Simulation summary

Within DFT-LDA, Co2Mo2Si3Ge [P4mm] is found to have a mean density of states in a window of roughly ±0.2 eV centred on EF of 0.765 states/eV per atom.
Within MACE-MPA-0 (machine-learned potential), the nickel selenide Ni3Se [Cmcm] is found to have an atomic volume of 12.3 Å^3/atom.
In5N4As [R3m] was studied in r2SCAN meta-GGA, where its atomic volume equals 17.7 Å^3/atom.
intermetallic AuZnGa2 [Cmcm] was studied in PET-MAD-S 1.6 (machine-learned potential), where its atomic volume equals 17.5 Å^3/atom.
Ru2NiAl3 [P4/mmm] was studied in DFT-LDA, where its atomic volume equals 12.5 Å^3/atom.
the rhodium gallium arsenide Rh2GaAs [Pmc21] was studied in WC (remark: doubtful: it includes the strain energy of another functional's geometry), where its ΔEf equals -0.48 eV atom⁻¹.
In4PbGe3Te4 [Pm] was studied in rVV10, where its atomic volume equals 34.5 Å^3/atom.
Within v2-sregTM, intermetallic W3Au [Pm-3n] (+1.6% uniaxial strain along [111], other dimensions held) (remark: doubtful) is found to have a mean density of states in a window of roughly ±0.2 eV centred on EF of 0.643 states/eV per atom.
Ga2AlSb2As [C2221] was studied in PET-MAD-S 1.6 (machine-learned potential), where its bulk modulus equals 55 GPa.
Sc4CAs2 [I4/mmm] was studied in WC, where its mean density of states in a window of roughly ±0.2 eV centred on EF equals 0.836 states/eV per atom.
In2Cu2Hf2Se5S [Pm] (-1.5% uniaxial strain along [100]) was studied in r2SCAN meta-GGA, where its maximum first-shell Cu–neighbour separation r_max equals 2.683 angstrom and its mean transverse normal strain equals 0.498 %.
L12-ordered Au3Cu (-1% biaxial strain in the (111) plane) was studied in DFT (PBEsol), where its atomic volume equals 15.8 Å^3/atom. As measured, unstrained Au3Cu (Pm-3m) has a volume of 15.76 Å³/atom (diffraction).